DFT results

Pb$_2$HfTiO$_6$ (P4mm)
functional: DFT (PBEsol)
heat of formation: -2.54 eV/atom

Hf$_2$Pt$_2$Se$_3$S$_5$, free-standing 2D crystal
functional: HSE06@PBE
ionization potential (IP): 6.10 eV

Tl$_2$ClBr (P4mm)
functional: rSCAN
remark: doubtful: it includes the strain energy of another functional's geometry
heat of formation: -1.09 eV/atom

Hf$_2$ZrTiSi$_4$ (Pm), +3% biaxial strain in the (001) plane
functional: DFT (LDA)
density of states within about 0.2 eV of the Fermi energy: 0.295 states/eV per atom

MnRuPt$_4$Al$_2$ (R$\bar{3}$m)
functional: DFT (PBEsol)
remark: doubtful
density of states within about 0.2 eV of the Fermi energy: 0.824 states/eV per atom
spin polarization near the Fermi level: 14.61 %
largest local magnetic moment (spin contribution): 3.571 Bohr magnetons

Ca2MnZnO6 (P4/mmm)
functional: PET-OMat-S (machine-learned potential)
K$_0$: 122 GPa

VWS2Se2 (P-6m2), +1% [1-100] uniaxial strain
functional: DFT (LDA)
magnetic moment: 0.00 μ_B/atom

Ga2SSeTe, ultrathin sheet
functional: DFT (LDA)
remark: doubtful
electron work function: 5.47 eV

Hf$_4$AuAgAl$_6$ (C2/m)
functional: DFT (PBEsol)
heat of formation: -0.48 eV/atom

Bi2S3, sheet, +3.6% biaxial strain in its plane
functional: DFT (PBEsol)
remark: without LO-TO splitting
ω$_{max}$(Γ): 243 cm-1

Au3Ag2Sn (C2/m)
functional: DFT (PBE)
average volume per atom: 19.1 Å³ per atom

TaReS$_4$ (P$\bar{6}$m2)
functional: PBE+D3(BJ)
calculated density: 7.666 g cm⁻³
mean nearest-neighbor separation: 2.425 Å
lattice constant a: 3.262 Å
lattice constant c: 11.64 Å
average Re-site bond length (6 nearest neighbors): 2.394 Å

MgZn$_4$O$_5$ (I$\bar{4}$m2), +2% biaxial strain in the (110) plane
functional: rigid-ion Morse (force field)
average volume per atom: 11.8 Å³ per atom

WSe3 (P4/ncc), -1% biaxial strain in the (001) plane
functional: PBE+D3(BJ)
lattice constant a: 6.140 Å
lattice constant c: 11.79 Å
calculated density: 6.289 g cm⁻³
mean nearest-neighbor separation: 2.349 Å
smallest first-neighbour distance of tungsten: 2.251 Å
largest W–ligand distance in the first coordination shell: 2.447 Å

YSc$_2$InN$_4$ (Pmm2), +1% biaxial strain in the (001) plane
functional: DFT (PBEsol)
lattice constant a: 3.303 Å
cell parameter along the b axis: 4.674 Å
lattice constant c: 6.490 Å
calculated density: 5.796 g cm⁻³
mean nearest-neighbor separation: 2.271 Å
smallest first-neighbour distance of yttrium: 2.341 Å

1T-SnSe$_2$ (P$\bar{3}$m1)
functional: r²SCAN+D3(BJ)
average volume per atom: 26.3 Å³ per atom
experiment: volume = 25.64 Å³/atom (diffraction)

CrB-type NdGa
functional: DFT (PBEsol)
largest local magnetic moment (spin contribution): 3.384 Bohr magnetons

CuAg$_2$TeS$_3$I (Cm)
functional: DFT (PBE)
average volume per atom: 25.4 Å³ per atom

Hf$_5$Co$_4$Ni (P4/mmm), +3% biaxial strain in the (001) plane
functional: DFT (LDA)
density of states within about 0.2 eV of the Fermi energy: 1.033 states/eV per atom
largest local magnetic moment (spin contribution): 0.000 Bohr magnetons

WMoN$_2$ (P$\bar{3}$m1), +1.5% uniaxial strain along [0001], other dimensions held
functional: DFT (PBE)
density of states within about 0.2 eV of the Fermi energy: 0.469 states/eV per atom
⟨v$_F$⟩: 7.074 10⁵ m/s
uniaxial normal stress (compression negative): 11.28 GPa

K$_2$CoF$_4$ (Fmmm)
functional: PBE0
largest local magnetic moment (spin contribution): 2.762 Bohr magnetons

K$_2$La$_2$Sn$_3$O$_{10}$ (I4/mmm)
functional: DFT (PBE)
orientationally averaged effective hole mass (harmonic average): 2.654 m_e

W$_2$MoSi$_6$ (C222), -1.2% biaxial strain in the (100) plane
functional: DFT (PBEsol)
frequency of the lowest Γ-point optical mode (negative values denote imaginary frequencies): 159.0 cm-1

CaSrTi$_2$O$_6$ (P4/mmm)
functional: MACE-MPA-0 (machine-learned potential)
heat of formation: -3.26 eV/atom

PtNi$_3$Si$_4$ (Pm)
functional: SevenNet-l3i5 (machine-learned potential)
average volume per atom: 12.9 Å³ per atom

MgPbO2 (P4mm)
functional: DFT (LDA)
orientationally averaged effective hole mass (harmonic average): 0.939 m_e

CoAlO$_3$ (R$\bar{3}$)
functional: MS2
electron band mass: 1.88 m_e

BP, free-standing 2D crystal
functional: DFT (PBEsol)
ionization potential (IP): 5.16 eV

WMoO$_4$ (Cm), at 3 GPa
functional: r²SCAN+rVV10
orientationally averaged effective hole mass (harmonic average): 0.444 m_e

LiScO2 (P41212)
functional: DFT (PBEsol)
average volume per atom: 12.8 Å³ per atom

LaO (Fm$\bar{3}$m), on the lattice of CeO
functional: DFT (PBEsol)
⟨v$_F$⟩: 7.898 10⁵ m/s

TlTaS3 (Pnma), +2.25% uniaxial strain along [100], other dimensions held
functional: PET-OMat-S (machine-learned potential)
energy relative to the unstrained structure: 1.081 meV atom⁻¹
uniaxial normal stress (compression negative): 0.561 GPa